{"formula": "PdAg2Al6", "sg": "No. 71", "xc": "r²SCAN", "computed band gap [eV]": 0.0}
{"formula": "tungsten dioxydichloride", "sg": "No. 26", "xc": "HSE", "computed band gap [eV]": 3.2, "measured": "WO2Cl2 (Cc): band gap 2.8 eV (UV-vis diffuse reflectance)"}
{"formula": "sulphuryl chloride", "sg": "No. 43", "xc": "HSE", "computed band gap [eV]": 5.5}
{"formula": "Mg9In2Bi", "sg": "No. 123", "xc": "r²SCAN", "computed band gap [eV]": 0.0}
{"formula": "BiMnSe2Br", "sg": "No. 12", "xc": "HSE", "computed band gap [eV]": 2.0}
{"formula": "K2CuCoCl6", "sg": "P-1", "xc": "HSE", "computed band gap [eV]": 2.4}
{"formula": "Sr5Pt2Au", "sg": "I4/mcm", "xc": "r²SCAN", "computed band gap [eV]": 0.0}
{"formula": "MgHf4Zn5", "sg": "No. 123", "xc": "r²SCAN", "computed band gap [eV]": 0.0}